Calculated properties

DFT (PBEsol) predicts that anti-CdI2-type Ta2C (under biaxial strain of +2% in the (0001) plane, other dimensions fixed) has a density of electronic states g(E) within roughly 0.2 eV on either side of the Fermi level of 0.250 states/eV per atom, a mean magnitude of the group velocity on the Fermi surface of 3.952 10⁵ m/s, an energy relative to the unstrained structure of 20.58 meV per atom and an average in-plane stress (σxx + σyy)/2 (tensile > 0) of 12.08 GPa. PBE+U predicts that Co11CuO16 (P2/m) has a max. atomic spin moment ms of 2.680 Bohr magnetons. In the lab, unstrained Cs2PtCl6 (Fm-3m) shows an optical gap of 2.16 eV (powder). HSE06@PBE gives vacancy-ordered double perovskite Cs2PtCl6 (Fm-3m) (-0.75% biaxial strain in the (001) plane) a calculated minimum direct band gap of 3.371 eV. As measured, Ni (Fm-3m) has a saturation moment per atom of 0.61 μB (fcc). DFT (r2SCAN) gives Ni a magnetic moment of 0.7 μB per atom. DFT (PBEsol) gives Ta2CS (Amm2) a cell volume per atom of 14 Å3/atom. In the lab, MnBaO3 (P63/mmc) shows an ordered moment of 1.31 μB (for Mn, 1.7 K, neutron powder diffraction). rev-vdW-DF2 gives 2H-MnBaO3 (P6_3/mmc) (remark: not the ground state) a max. atomic spin moment ms of 2.707 Bohr magnetons. When B (phase not stated) is measured, the band gap is 1.5 eV (0 K). rSCAN predicts that α-rhombohedral B has a calculated bandgap of 1.6 eV. DFT (PBEsol) predicts that orthorhombic Cd2HgS2Se (Imm2) has a ρ of 6.021 g/cc, a mean NN distance of 2.550 angstrom, an a-axis length of 4.199 angstrom, a b-axis length of 12.59 angstrom, a c of 5.933 angstrom and an average distance from the Cd site to its 4 nearest neighbors of 2.558 angstrom.